Calculated properties

1. xenotime YPO4 (I41/amd): DFT-PBE calculated minimum direct band gap 5.931 eV; vs measured: optical gap 8.55 eV (powder, 7 K, exciton peak in VUV luminescence excitation spectrum)
2. C8Si7Sn (P3m1, trigonal), -3% uniaxial deformation along [0001]: PBE+D3 ΔE vs. the undeformed cell 16.19 meV/atom, axial stress under uniaxial loading (tensile positive) -15.79 GPa
3. LaAgPb5 (P4/mmm), -0.75% biaxial strain in the (001) plane: DFT-PBE mean atomic volume 30.8 Å3/atom
4. YCN (C2/m): DFT-PBEsol mean atomic volume 13.7 Å3/atom